Computed values

Task: estimate the DFT-PBEsol result for CaLi2SiSTe3 [Cm, no. 8].
Answer: bulk modulus B_0 24 GPa

Task: estimate the DFT-r2SCAN result for YGaAl3N5 [Imm2, no. 44] (cell parameters taken from InGaAl3N5).
Answer: ε_s 9.8

Task: estimate the DFT-r2SCAN result for SrLaRu [Cmcm, no. 63].
Answer: volume per atom 32.2 Å^3/atom

Task: estimate the MACE-MPA-0 (machine-learned potential) result for WSi [P213].
Answer: formation energy per atom -0.20 eV atom⁻¹

Q: What does BEEF-vdW give for tellurium(IV) oxide [C2, no. 5] (pressure: 3 GPa)?
A: The theoretical energy band gap is 3.07 eV.
When TeO2 (P41212) at ambient pressure is measured, the band gap is 3.58 eV (powder, 295 K, diffuse reflectance).

Q: What does MACE-MPA-0 (machine-learned potential) give for Mn2CoGa [P4mm, no. 99]?
A: The lowest Γ-point phonon frequency excluding acoustic modes (imaginary reported as negative) is 145.6 cm^-1.

Q: What does r2SCAN+D3(BJ) give for rutile germanium oxide [P4_2/mnm, no. 136]?
A: The ε_s is 12.6.
Experiment gives it a static permittivity of 14.5 (single crystal, in the basal plane, infrared reflectance).

Q: What does DFT-HSE06 give for TaTiC2 [P-6m2, no. 187]?
A: The theoretical energy band gap is 0.00 eV.

Q: What does DFT-PBEsol give for RuCo2Ni2 [R-3m, no. 166] (biaxial ε_∥ = -0.8%, (0001) plane) (remark: without LO-TO splitting)?
A: The highest phonon wavenumber at q = 0 (without LO–TO splitting) is 294 cm^-1.

Q: What does DFT-HSE06 give for LuTi2Ga4 [I4/mmm] (remark: without LO-TO splitting)?
A: The highest phonon wavenumber at q = 0 (without LO–TO splitting) is 303 cm^-1.

Task: estimate the DFT-r2SCAN result for Li2MgCdAs2 [P-4m2, no. 115].
Answer: formation energy per atom -0.76 eV atom⁻¹

Task: estimate the B3PW91 result for PbSbO2I [I4mm, no. 107].
Answer: theoretical smallest direct gap 2.853 eV
Experimentally, PbSbO2I (alloy, I4/mmm) has a band gap of 2.48 eV (UV/Vis diffuse reflectance).

Q: What does DFT (LDA) give for Ag5Zn [Pmmm, no. 47]?
A: The density of states N(E) averaged over approximately E_F ± 0.2 eV is 0.229 states/eV per atom.

Q: What does WC give for TaNbGe [Fmmm, no. 69]?
A: The volume per atom is 16.7 Å^3/atom.

Task: estimate the PET-OMAD-S (machine-learned potential) result for MoPt2-type WPt2 (biaxial ε_∥ = +3%, (001) plane).
Answer: E_strained − E_unstrained 45.34 meV/atom and half-trace of the in-plane stress tensor (compression negative) 15.56 GPa

Task: estimate the PET-OMAD-S+D3(BJ) (machine-learned potential) result for GaBP2 [P3m1, no. 156] (biaxial ε_∥ = +1.5%, (0001) plane) (remark: without LO-TO splitting).
Answer: highest phonon wavenumber at q = 0 (without LO–TO splitting) 728 cm^-1

Q: What does rVV10 give for GaSbSe4 [P-42c, no. 112] (cell parameters taken from GaPSe4) (remark: without LO-TO splitting)?
A: The highest phonon wavenumber at q = 0 (without LO–TO splitting) is 282 cm^-1.

Q: What does DFT-r2SCAN give for B5N2As3 [Imm2]?
A: The theoretical density is 4.979 g/cm3, the nearest-neighbor distance averaged over all atoms is 1.754 Å, the lattice constant a is 3.085 Å, the unit-cell parameter b is 15.22 Å, the cell length c is 4.358 Å and the average distance from the B site to its first coordination shell is 1.689 Å.

Q: What does SevenNet-0 (machine-learned potential) give for Co3Ga [I4/mmm]?
A: The maximum zone-centre phonon frequency ω_max of the modelled cell is 248.4 cm^-1.

Q: What does SCAN give for Co2InGe2 [P-3m1]?
A: The volume per atom is 14.8 Å^3/atom.

Task: estimate the DFT-HSE06 result for KScPo2 [P6_3/mmc, no. 194].
Answer: theoretical energy band gap 1.37 eV

Q: What does DFT-r2SCAN give for Cs2Rb2MgCd3P4 [Fmm2, no. 42] (remark: doubtful)?
A: The ε_s is 13.5.

Q: What does r2SCAN+D3(BJ) give for ordered Al0.25In0.75Se2 [Cm, no. 8]?
A: The lattice constant a is 22.47 Å, the unit-cell parameter b is 3.835 Å, the cell length c is 7.155 Å, the theoretical density is 5.511 g/cm3, the nearest-neighbor distance averaged over all atoms is 2.515 Å and the cell angle beta (conventional cell) is 101.3 degrees.

Q: What does MACE-MPA-0+D3(BJ) (machine-learned potential) give for CsCuSe [Cmcm, no. 63]?
A: The lowest Γ-point phonon frequency excluding acoustic modes (imaginary reported as negative) is 23.18 cm^-1.